Computed values

r²SCAN gives Mg2Si in Pnma a cell volume per atom of 19.5 Å^3/atom. Experiment gives Mg2Si (Fm-3m) a volume of 21.22 Å³/atom (diffraction).
r2SCAN+rVV10 gives MoO6Sr2Zn in I4/m a density ρ of 5.85 g/cm^3, a ΔE vs. competing phases of -13 meV atom⁻¹ and an E_coh of 5.52 eV per atom.
an optimally tuned hybrid (PBE-based) predicts that BeCu2SiTe4 in I-42m has an optimally tuned short-range exact-exchange fraction of 31.0 % and a quadratic spread of the Wannier function used to tune the functional of 3.09 Å².
r²SCAN predicts that a (110)-oriented surface of LaO9Sb3 in Cmcm has a surface energy γ of 1.37 J m⁻².
r²SCAN predicts that AgLu12O48Y11 in Cm has a density ρ of 7.30 g/cm^3, a ΔE vs. competing phases of 41 meV atom⁻¹ and an E_coh of 6.34 eV per atom.
r²SCAN predicts that In8Ir(PF6)7F6 in P-1 (no spin) has a density ρ of 3.94 g/cm^3 and an E_coh of 3.96 eV per atom.
r²SCAN gives Sr5Bi2O2 in P4/mmm a formation energy of -1.94 eV per atom.
the study of a defect in HSE06 (with r2SCAN+rVV10's lattice and size correction) gives oxygen incorporated on the nitrogen sublattice in CN2Na2 in C2/m a HSE06 acceptor ionisation energy of the defect, measured from the top of the valence band of 3.68 eV, a HSE06 depth of the defect's deepest level from the nearer band edge of 1.62 eV and a HSE06 dopant donor ionization energy E_C − E_D of 1.62 eV.
r²SCAN predicts that NbZn5 in Cmmm has a compression modulus of 118 GPa.
r²SCAN predicts that Ag32MoSc31 in Im-3m has a net magnetization of 0.00 μB/atom.
HSE predicts that Sr2Y2Hf2O9 in P-3c1 has a computed direct gap E_g^dir of 5.60 eV, a computed band gap in the presence of spin-orbit coupling of 5.52 eV, a density ρ of 6.57 g/cm^3 and a ΔE vs. competing phases of 165 meV atom⁻¹.
derived from HSE06, and from the study of self-trapping (r2SCAN+rVV10, with the carrier's self-interaction removed), with any spin-orbit correction gives BC4LiN4 in P-43m a computed E_g (incl. any SOC shift) − STH level depth of 6.80 eV.
r2SCAN+rVV10 predicts that Cu3Au-type InPt3 has a compression modulus of 231 GPa.
r2SCANh predicts that BeO16Zn15 in Cm has a density ρ of 5.69 g/cm^3 and a ΔE vs. competing phases of 16 meV atom⁻¹.
r2SCAN+rVV10 predicts that Ba6Fe8S15 in I4/m has a net magnetization of 0.00 μB/atom.
HSE gives AgAlSe4Zn2 in I-42m a computed direct gap E_g^dir of 2.22 eV and a computed band gap in the presence of spin-orbit coupling of 2.14 eV.
RPBE predicts that the (311) surface of FeAlB in Pmma has an E_ad of C using RPBE of 1.52 eV.
HSE gives InVO4 in I41/amd a computed direct gap E_g^dir of 4.16 eV.
r²SCAN gives the (120) surface of TaNbV2Ni2 in Amm2 (no spin) a surface energy γ of 2.86 J m⁻².
r²SCAN gives Nb4Ge2C in Fd-3m a formation energy of -0.52 eV per atom.
GGA-PBEsol gives Os2Ta2Tb in I4/mmm a compression modulus of 190 GPa.
derived from HSE06, and from the study of doping limits (r2SCAN+rVV10, against HSE06's band edges) gives Mg4SeTe3 in Pmm2 an energy span from the hole-doping limit to the electron-doping limit of 3.06 eV.
r2SCAN+rVV10 gives N2Ti5 in C2/c a formation energy of -1.26 eV per atom.
r²SCAN predicts that Ba4C2CuLiO10 in I-42m has a modulus of rigidity of 37 GPa and an elastic modulus (E) of 96 GPa.